Simulation summary

ilmenite-type magnesium metagermanate ([11-20] axis strained uniaxially by -0.75%) was studied in LDA, where its volume equals 9.5 Å³/atom. In experiments on unstrained MgGeO3 (R-3), the volume is 9.67 Å³/atom (diffraction).

Within PBE, rubidium molybdate in C2/m, no. 12 ([100] axis strained uniaxially by +1%) is found to have a volume of 21.4 Å³/atom. In experiments on unstrained Rb2MoO4 (C2/m), the volume is 20.24 Å³/atom (diffraction).

Within PBEsol, Zr3TiO8 in Amm2 is found to have a volume of 10.8 Å³/atom.

simple cubic bismuth was studied in PBE, where its volume equals 35.1 Å³/atom. In experiments on Bi (R-3m), the volume is 35.07 Å³/atom (78 K, diffraction).

Within r2SCAN, Cu₂S₄TiZn in Pmn2₁, no. 31 is found to have a volume of 18.9 Å³/atom.

gadolinium titanate pyrochlore was studied in PBE+U, where its volume equals 12.3 Å³/atom.

AuGeNiPd in P3m1, no. 156 was studied in PBEsol, where its volume equals 14.7 Å³/atom.

Within PBE, Al₂I₂P₂Zn in C2, no. 5 (ordering with C2 symmetry, 50% of pairs unlike) is found to have a volume of 28.5 Å³/atom.

Within PBE+D3(BJ), O₄SiSn in C2, no. 5 ((010) in-plane biaxial strain of +1.2%) is found to have a volume of 16.5 Å³/atom.

BInN₂ in R3m, no. 160 was studied in PBEsol, where its volume equals 10.4 Å³/atom.

Within PBE, CuGaSTe in I2₁2₁2₁, no. 24 ((010) in-plane biaxial strain of -2.4%) is found to have a volume of 23.0 Å³/atom.

AlAs₃GaIn in P3m1, no. 156 was studied in GFN1-xTB (tight binding), where its volume equals 23.8 Å³/atom.